First-principles data

aluminum arsenide, uniaxial [111] strain of +1%
functional: PBEsol on HSE06 bands + spin-orbit coupling
electron mobility (directional average, 300 K): 441.2 cm2/V·s
electron mobility along the stress direction at room temperature: 480.9 cm2/V·s
μn (⊥ stress, avg., 300 K): 421.3 cm2/V·s
directionally averaged hole mobility at room temperature: 240.3 cm2/V·s
longitudinal hole mobility μh (along the stress, T = 300 K): 100.2 cm2/V·s
average hole mobility perpendicular to the stress at room temperature: 310.3 cm2/V·s
experiment: unstrained AlAs (F-43m): hole mobility 100 cm²/(V s) (300 K); unstrained AlAs (cubic, F-43m): electron mobility 180 cm²/(V s) (300 K)

B2 cesium iodide
functional: DFT-LDA
computed bandgap: 3.80 eV
experiment: band gap 6.2 eV

3C-silicon carbide, +2% biaxial strain parallel to (110)
functional: SCAN
electron effective mass: 0.29 m0
experiment: unstrained SiC (zincblende, F-43m): electron mass 0.31 m_e

ScAlN2 (P4/mmm), -0.5% uniaxial strain along [110]
functional: DFT-LDA
electron effective mass: 0.19 m0

hexagonal Na3Sb (P63/mmc)
functional: GGA-PBE
electron effective mass: 0.06 m0

indium phosphide
functional: DFT-LDA
electron effective mass: 0.03 m0
experiment: electron mass 0.0795 m_e (zincblende, Gamma valley)

hcp Zn (P63/mmc), +3.6% uniaxial strain along [11-20]
functional: r2SCAN meta-GGA
remark: doubtful: the k-mesh, or the interpolation on it, may be too coarse
strain energy: 8.684 meV atom⁻¹
uniaxial normal stress (compression negative): 3.935 GPa

Co₂RuMo (P4/mmm, tetragonal), lattice fixed to that of TaRuCo₂
functional: GGA-PBEsol
lowest optical phonon frequency at Γ (imaginary shown as negative): 128.0 1/cm

B1 rubidium chloride
functional: GGA-PBEsol
computed Eg (direct): 4.890 eV
experiment: band gap 8.2 eV (rocksalt, 80 K, direct, Γ15(3/2)-Γ1 interband threshold, optical absorption)

antifluorite lithium oxide
functional: GGA-PBE
mean atomic volume: 8.5 Å3/atom
experiment: volume 8.18 Å³/atom (diffraction)

B2 MoW (Pm-3m)
functional: DFT-LDA
mean density of states in a window of roughly ±0.4 eV centred on EF: 0.544 states/eV per atom
mixing energy relative to Mo and W in the Im3̄m structure: -10.45 meV atom⁻¹

niobium carbide (P6̄m2, hexagonal), lattice fixed to that of NbN
functional: DFT-LDA
bulk modulus B: 377 GPa
experiment: unstrained NbC (Fm-3m): bulk modulus 296 GPa

NaCl-type potassium hydride
functional: GGA-PBEsol
electron effective mass: 0.50 m0

GaBPSb (P3m1, trigonal)
functional: LAK
mean atomic volume: 20.0 Å3/atom

cubic barium fluoride (Fm3̄m, cubic)
functional: r2SCAN meta-GGA
mean atomic volume: 20.2 Å3/atom
experiment: volume 19.86 Å³/atom (diffraction)

zinc silicon nitride (P3m1, trigonal)
functional: PBE+D3(BJ)
mean atomic volume: 10.5 Å3/atom

Al₂GaN₃ (I4/mmm, tetragonal), uniaxial [100] strain of +2%
functional: GGA-PBEsol
lowest optical phonon frequency at Γ (imaginary shown as negative): 195.4 1/cm
orientation-averaged phonon thermal conductivity at room temperature: 22.69 W/(m K)
phonon thermal conductivity κph in the plane normal to c at room temperature: 25.74 W/(m K)
κl,avg (300 K, no isotope scattering): 22.80 W/(m K)

VTaC (P3m1, trigonal)
functional: GGA-PBEsol
Debye temperature from elastic wave velocities: 489.3 K

MoP (P-6m2)
functional: PET-OMAD-S (machine-learned potential)
remark: without LO-TO splitting
ω_max(Γ): 401 1/cm
experiment: highest zone-centre phonon 409 cm⁻¹ (single crystal, Raman at room temperature)

β-silicon nitride, initial space group P63/m
functional: HSE06+D3(BJ)
computed bandgap: 5.78 eV
experiment: Si3N4 (γ, spinel, Fd-3m): band gap 5.05 eV (direct)

niobium phosphide (P6̄m2, hexagonal)
functional: PET-OMAD-S (machine-learned potential)
elastic stiffness coefficient c44: 170.3 GPa
Poisson's ratio νH in the Hill approximation: 0.259
longitudinal wave velocity of the polycrystalline aggregate: 6.849 km/s
transverse elastic wave velocity in the polycrystal: 3.908 km/s
Debye temperature from elastic wave velocities: 518.2 K

B2 OsHf
functional: rev-vdW-DF2
remark: doubtful
average electron speed at the Fermi level: 6.808 10⁵ m/s

alpha-NaFeO2-type potassium bismuth sulfide
functional: r2SCAN meta-GGA
electron effective mass: 0.27 m0

AuIn2 (Fm-3m), -0.5% uniaxial strain along [001]
functional: GGA-PBEsol
in-plane ρλ product: 11.19 10⁻¹⁶ Ω m²
(ρλ)_c: 11.04 10⁻¹⁶ Ω m²
strain energy: 0.002 meV atom⁻¹
uniaxial normal stress (compression negative): -0.118 GPa